Computed values

When RbGaF₄ (P4/mmm) is calculated with DFT (PBEsol) (remark: doubtful), the hole eff. mass (directional harmonic avg.) is 3.801 m0.
When BeHg₃Te₃S (R3m) is calculated with DFT (PBEsol), the V/N is 28.5 Å3/atom.
When Te (Pm3̄m) is calculated with AM05, the V/N is 31.4 Å3/atom. Experiment gives Te (P3121) a volume of 34.00 Å³/atom (diffraction).
We ran r2SCAN+D3(BJ)-ATM on trigonal silver fulminate (AgNCO) (R-3) (remark: without LO-TO splitting) and found that its highest optical phonon frequency at Γ is 2182 cm-1.
When ordered HgSe₀.₇₅Te₀.₂₅ (Amm2) is calculated with SevenNet-l3i5+D3(BJ) (machine-learned potential), the maximum zone-centre phonon frequency ω_max of the modelled cell is 166.5 cm-1.
When In₆GaSb₂As₅ (R3m) is calculated with PET-OMAD-S (machine-learned potential), the Voigt–Reuss–Hill shear modulus is 23.82 GPa, the polycrystalline Young's modulus (Hill) is 61.66 GPa, the c11 is 86.20 GPa, the c12 is 33.46 GPa, the c13 is 28.91 GPa and the c33 is 94.67 GPa.
When TiMoSi2C4 (P3m1) (at 4 GPa) is calculated with r2SCAN+SOC, the V/N is 11.5 Å3/atom.
When VZnBr4 (C2/m) is calculated with r2SCAN0 (remark: not the ground state), the net magnetic moment μ is 0.50 Bohr magnetons per atom.
We ran hybrid DFT (HSE06) on Ni2AuSn (Fm-3m) (remark: without LO-TO splitting) and found that its highest optical phonon frequency at Γ is 199 cm-1.
When PtNi4Al5 (P4/mmm) is calculated with DFT (PBEsol), the V/N is 12.2 Å3/atom.
We ran MS-B86bl on Nb₂O₅ (C2/m) (remark: doubtful: it relaxed to a cell whose proportions differ from the given one's by over 8%) and found that its V/N is 18.3 Å3/atom. Experiment gives it a volume of 14.64 Å³/atom (diffraction).
When La₂ScSnN (P4/mmm) is calculated with DFT (PBEsol), the B0 is 85 GPa.
When SrCaI3Br (C2/m) is calculated with DFT-LDA, the V/N is 37.4 Å3/atom.
We ran MACE-MPA-0 (machine-learned potential) on ordered Cu₃Se₀.₅S₁.₅ (R3) and found that its Voigt–Reuss–Hill shear modulus is 20.68 GPa, its polycrystalline Young's modulus (Hill) is 55.53 GPa, its maximum zone-centre phonon frequency ω_max of the modelled cell is 272.9 cm-1, its excess enthalpy over a mechanical mixture of R32 Cu₃S₂ and R32 Cu₃Se₂ is 2.128 meV/atom, its Poisson's ratio from the Hill-averaged bulk and shear moduli is 0.343 and its polycrystalline longitudinal sound velocity is 3.881 km/s.
When Cs6AgAuO2 (P-6m2) is calculated with DFT (PBEsol), the B0 is 9 GPa.
When Hf₃Al₄B₂ (R32) is calculated with HISS, the V/N is 15.0 Å3/atom.